Calculated properties

We ran DFT-r2SCAN on KAgF2 in I41/amd and found that its volume per atom is 17 Å³ per atom.

When KAl(CO₃)₂ in R-3, #148 is calculated with r²SCAN+rVV10, the volume per atom is 11 Å³ per atom.

We ran DFT-r2SCAN on AlOCl in Pca21 and found that its volume per atom is 19 Å³ per atom. Measurements on AlOCl (Pmmn) find a volume of 16.71 Å³/atom (diffraction).

We ran DFT-r2SCAN on Ba3Er2O6 in C2/m and found that its volume per atom is 18 Å³ per atom.

When MgPtCd4 in F-43m is calculated with DFT-r2SCAN, the volume per atom is 20 Å³ per atom.

We ran DFT-r2SCAN on intermetallic La₁₂Ni₂Sn₃ in I4/mmm, #139 and found that its volume per atom is 32 Å³ per atom.

We ran DFT-PBE on NaCrSiO4 in P1 and found that its volume per atom is 11 Å³ per atom.

We ran DFT-r2SCAN on Ba₃RuON₄ in I4/mcm, #140 and found that its volume per atom is 18 Å³ per atom.

We ran DFT-PBEsol on intermetallic LaNi₃ in R-3m, #166 and found that its volume per atom is 15 Å³ per atom. When LaNi3 (R-3m) is measured, the volume is 15.56 Å³/atom (diffraction).

We ran DFT-r2SCAN on Tl3GeTe3 in R-3 and found that its volume per atom is 35 Å³ per atom.

We ran DFT-PBE on intermetallic Pd₄Au₃Hg in Im-3m, #229 and found that its volume per atom is 17 Å³ per atom.

We ran DFT-r2SCAN on scandium rhodium germanide (Sc₂Rh₂Ge) in I4/mmm, #139 and found that its volume per atom is 19 Å³ per atom.

We ran DFT-r2SCAN on CsCl-type GdAg in Pm-3m and found that its volume per atom is 24 Å³ per atom. In experiments on it, the volume is 24.11 Å³/atom (diffraction).

We ran DFT-PBE on potassium palladium telluride (K₂PdTe) in P6₃/mmc, #194 and found that its volume per atom is 31 Å³ per atom.

We ran DFT-r2SCAN on intermetallic La₂Fe₅Ni₁₂ in R-3m, #166 and found that its volume per atom is 13 Å³ per atom.

When cesium zinc cobalt fluoride (Cs₃Zn₂CoF₉) in R-3m, #166 is calculated with r²SCAN+U, the volume per atom is 17 Å³ per atom.

We ran DFT-PBE on PdI4Cl2 in I41md and found that its volume per atom is 121 Å³ per atom.

When cesium strontium bromide (CsSrBr₃) in Pnma, #62 is calculated with DFT-PBE, the volume per atom is 42 Å³ per atom.

We ran DFT-r2SCAN on CsICl2 in Pa-3 and found that its volume per atom is 40 Å³ per atom. When CsICl2 (R-3m) is measured, the volume is 35.27 Å³/atom (diffraction).

We ran r²SCAN+rVV10 on tin dichloride difluoride (SnCl₂F₂) in Cmce, #64 and found that its volume per atom is 22 Å³ per atom.

We ran r²SCAN+rVV10 on potassium titanium sulfide (KTiS₂) in R-3m, #166 and found that its volume per atom is 21 Å³ per atom.

When GaI3 in P21/c is calculated with r²SCAN+D4, the volume per atom is 42 Å³ per atom. Measurements on it find a volume of 41.08 Å³/atom (diffraction).

When Cr3IrO8 in Cmmm is calculated with DFT-r2SCAN, the volume per atom is 10 Å³ per atom.

When MgB₂C₂ in Pmma, #51 is calculated with DFT-r2SCAN, the volume per atom is 9 Å³ per atom.